the (110) CsCl-type CuGd surface (14.6 Å thick layer) was studied in WC, where its density of states within about 0.2 eV of the Fermi energy equals 1.073 states/eV per atom, its spin polarisation near the Fermi level equals -12.02 % and its maximum spin magnetic moment on a single atom equals 7.004 μ_B.
Au2RhSr8 (C2/m, No. 12) was studied in PET-MAD-S 1.6 (machine-learned potential), where its heat of formation equals -0.4 eV/atom.
Within AM05, Cu_Li in Pd2Li (Fd-3m, No. 227) (1 out of 8) is found to have a density of states within about 0.4 eV of the Fermi energy of 0.490 states/eV per atom.
Within PBEsol+DMFT, a (110) slab of AlAu2Ti (roughly 9 Å in thickness, outermost Al sites occupied by In) is found to have a maximum dynamically screened moment of a d shell in the paramagnetic state of 0.560 μ_B, a maximum instantaneous local moment of a d shell of 1.721 μ_B and a quasiparticle mass enhancement of 1.401.
Within revTPSS, Ti_Ga^{0} in GaTi4SiC2 (P-6m2, No. 187) (32-atom host supercell) is found to have a density of states within about 0.4 eV of the Fermi energy of 0.488 states/eV per atom.
Within HSE06 hybrid DFT, the (10-10) Y2BaS3 surface (P-3m1, No. 164) (6.9 Å thick layer) (remark: doubtful: it includes the strain energy of another functional's geometry) is found to have a surface energy σ of 1.2 J/m^2.
Within r2SCAN meta-GGA, wurtzite GaP (P63mc, No. 186) is found to have a computed E_g (direct) of 1.744 eV. Experiment gives GaP (P63mc) a band gap of 2.19 eV (nanostructure, film, 10 K, photoluminescence excitation).
Within GGA-PBEsol, Au2BaP4 (Fddd, No. 70) is found to have a cell length a of 6.553 Å, a lattice constant b of 8.731 Å, a unit cell dimension c of 21.44 Å, a mass per unit volume of 7.096 g cm⁻³, an average nearest-neighbor distance of 2.406 Å and a shortest interatomic distance of 2.204 Å. In the lab, it shows a = 6.517, b = 8.867, c = 21.844 Å (293 K, diffraction, on the paper's own axes).
RuFeK2S6 (R3m, No. 160) was studied in WC (remark: doubtful: it includes the strain energy of another functional's geometry), where its heat of formation equals -0.6 eV/atom.
Ge_C (next to 3 Nb and 3 Ta) in TaNb2VC4 (R-3m, No. 166) (1 out of 16) was studied in GGA-PBEsol, where its substitutional energy equals 4.0 eV.
Within GGA-PBEsol, v_O^{0} in InIr2O6 (P-31m, No. 162) (27-atom host supercell) is found to have a density of states within about 0.4 eV of the Fermi energy of 0.550 states/eV per atom, a net μ_spin per cell of 0.000 μ_B and a maximum spin magnetic moment on a single atom of 0.000 μ_B.
Within r2SCAN meta-GGA, the (001) Sc3Se2S2 surface (C2/m, No. 12) (6.4 Å thick layer) is found to have a surface energy σ of 0.5 J/m^2.
Within HISS+SOC, a 2D sheet of SbSeCl (remark: doubtful) is found to have an electron affinity (EA) of 4.5 eV.
Sb_Cd (next to 1 Se and 3 Te) in ZnCd3SeTe3 (Pmm2, No. 25) (1 out of 12) was studied in GGA-PBEsol, where its substitutional energy equals 2.3 eV.
Within GGA-PBEsol, Mg2Ba4AsO5 (P1, No. 1) (dopants far apart) is found to have a pair association energy (negative favors association) of -3.136 eV.
IrCa3O6 (R-3, No. 148) was studied in DFT-LDA (remark: doubtful: it includes the strain energy of another functional's geometry), where its heat of formation equals -2.5 eV/atom.
Sc14Hf14Ir19Pd2 (P1) (far pair) was studied in HSE06 hybrid DFT (remark: doubtful: it includes the strain energy of another functional's geometry), where its pair association energy (negative favors association) equals 0.007 eV.
Within EAM (force field), the (10-11) surface of Co2Ni2Cu3 (R-3m) (8.5 Å film) is found to have a surface energy σ of 1.9 J/m^2.
Al5In2P4Sb3 (Cm, No. 8) was studied in DD-r²SCANH, where its computed widest band gap in the vicinity of the Fermi level equals 1.264 eV and its computed energy gap between occupied and unoccupied states equals 1.264 eV.
Ta_i^{0} in ZrTaS4 (P2/m, No. 10) (supercell size: 24 atoms, reference: pure elements) was studied in r²SCAN+D3(BJ), where its formation energy equals -0.3 eV.
Within rev-vdW-DF2, Al substituting for Si in Hf2PdSi2 (Immm) (1 in 16) is found to have a density of states within about 0.4 eV of the Fermi energy of 0.550 states/eV per atom.
Within r²SCAN+SOC, a neutral Sr vacancy in SrNiGe3 (I4mm) (25-atom cell) is found to have a density of states within about 0.4 eV of the Fermi energy of 0.363 states/eV per atom.
Within HSE06 hybrid DFT, a neutral C interstitial in delafossite PdCoO2 (R-3m) (28-atom cell) is found to have a density of states within about 0.4 eV of the Fermi energy of 0.106 states/eV per atom.
Within r²SCAN+D3(BJ)-ATM, Sb_As (site 4 of 4) in Al4GaPAs4 (P1, No. 1) (1 out of 12) is found to have a substitutional energy of 1.0 eV.
A (100) slab of AlZn2Cu (thickness t ≈ 9 Å (ordered-cell indices), In substitution at the outermost Al sites) was studied in GGA-PBEsol, where its density of states within about 0.2 eV of the Fermi energy equals 0.266 states/eV per atom.
the (110) PdSc2Mg2 surface (I4/mmm, No. 139) (4.6 Å thick layer) was studied in r2SCAN meta-GGA, where its computed VBM–CBM gap equals 0.0 eV.
Rh5NiMnTa (Pmmm, No. 47) was studied in BEEF-vdW, where its cell volume per atom equals 14 Å³/atom.
SnRh2Y (I4/mmm, No. 139) was studied in GGA-PBEsol, where its bulk modulus equals 154 GPa.
Cd_In (site 2 of 2) in In2ScNaCl6 (R3, No. 146) (1 out of 8) was studied in MACE-MPA-0 (machine-learned potential), where its substitutional energy equals 1.0 eV.
Within HSE06 hybrid DFT, ScBi2YO6 (P1, No. 1) is found to have a computed VBM–CBM gap of 3.7 eV.
Within HSE12s, the (11-20) Li4NaNBr2 surface (R-3m, No. 166) (7.6 Å thick layer) is found to have a computed VBM–CBM gap of 2.2 eV.
the (110) In3Pd2Mg2 surface (C2/m, No. 12) (7.8 Å thick layer) was studied in r²SCAN+SOC (remark: doubtful: it includes the strain energy of another functional's geometry), where its surface energy σ equals 0.8 J/m^2.